Computed values

Task: estimate the DFT-PBEsol result for Na6MnCl8 (Fm-3m) (-1.5% uniaxial strain along [110]).
Answer: mean atomic volume 22.9 A^3/atom
Experiment gives unstrained Na6MnCl8 (Fm-3m) a volume of 23.59 Å³/atom (diffraction).

Task: estimate the SevenNet-l3i5 (machine-learned potential) result for chalcopyrite MgSiAs2.
Answer: mean atomic volume 24.1 A^3/atom

Q: What does DFT-PBE give for PtCoGeSi (Pmn21, No. 31)?
A: The mean atomic volume is 14.4 A^3/atom.

Q: What does TPSS give for Ga3AlN2P2 (P3m1, No. 156)?
A: The mean atomic volume is 15.6 A^3/atom.

Q: What does DFT (LDA) give for In3P2Sb (P3m1, No. 156) ((0001) in-plane biaxial strain of -1%)?
A: The mean atomic volume is 27.4 A^3/atom.

Q: What does PBE+U give for VFeO2F2 (Pmc21, No. 26)?
A: The mean atomic volume is 11.5 A^3/atom.

Q: What does PET-OMat-S (machine-learned potential) give for V3BiSb (R-3m, No. 166) ((0001) in-plane biaxial strain of +0.5%)?
A: The mean atomic volume is 18.5 A^3/atom.

Task: estimate the r2SCAN+D3(BJ)-ATM result for Ba2ZrTiO6 (P4/mmm).
Answer: mean atomic volume 13.7 A^3/atom

Task: estimate the DFT-PBEsol result for HfZr2TiS8 (I-42m, No. 121).
Answer: mean atomic volume 19.8 A^3/atom

Task: estimate the SevenNet-l3i5 (machine-learned potential) result for Ge3P4 (P31c, No. 159).
Answer: mean atomic volume 22.2 A^3/atom

Q: What does Tersoff (force field) give for 4H-Ge (P63/mmc, No. 194) (pressurized to 3 GPa)?
A: The mean atomic volume is 21.8 A^3/atom.
As measured, Ge (Fd-3m) at ambient pressure has a volume of 22.63 Å³/atom (298 K, diffraction).

Task: estimate the LAK result for Pd6GeSi2 (P-62m) (+0.5% uniaxial strain along [11-20]).
Answer: mean atomic volume 15.3 A^3/atom

Q: What does DFT (LDA) give for ordered Si0.5Ge0.5 (P3m1, No. 156)?
A: The mean atomic volume is 20.9 A^3/atom.

Task: estimate the DFT-PBEsol result for Ga3Al3As5Sb (P3m1, No. 156) ((0001) in-plane biaxial strain of -1%).
Answer: mean atomic volume 23.4 A^3/atom

Q: What does DFT-PBEsol give for TaV2N3 (I4/mmm, No. 139)?
A: The mean atomic volume is 9.3 A^3/atom.

Task: estimate the MACE-MPA-0 (machine-learned potential) result for layered LiCoO2 (R-3m) (+1% biaxial strain in the (0001) plane).
Answer: mean atomic volume 8.6 A^3/atom
Measurements on unstrained LiCoO2 (R-3m) find a volume of 8.06 Å³/atom (diffraction).

Task: estimate the DFT-PBEsol result for ZrHf3O8 (Pmm2).
Answer: mean atomic volume 20.5 A^3/atom

Task: estimate the PET-MAD-S 1.6 (machine-learned potential) result for ordered Hf0.25Zr0.75O2 (P-4m2, No. 115) (uniaxially strained by -1% along [110]).
Answer: mean atomic volume 11.2 A^3/atom

Q: What does PET-OMat-S (machine-learned potential) give for MgZnSSe (P3m1)?
A: The mean atomic volume is 23.4 A^3/atom.

Q: What does DFT-PBEsol give for L21 LaCu2In (uniaxially strained by -4.5% along [111])?
A: The mean atomic volume is 19.2 A^3/atom.
When unstrained LaCu2In (Fm-3m) is measured, the volume is 20.04 Å³/atom (diffraction).

Task: estimate the DFT-PBE result for Hf3Si3N8 (Imm2, No. 44).
Answer: mean atomic volume 11.7 A^3/atom

Q: What does LDA+U give for rock-salt CdO?
A: The mean atomic volume is 12.4 A^3/atom.
Experiment gives it a volume of 12.95 Å³/atom (diffraction).

Task: estimate the DFT-PBEsol result for ZnSbBiS (P4/nmm, No. 129) (pressurized to 3 GPa).
Answer: mean atomic volume 22.0 A^3/atom

Task: estimate the DFT-PBEsol result for ordered Sn0.5Ge0.5 (P63mc, No. 186).
Answer: mean atomic volume 29.9 A^3/atom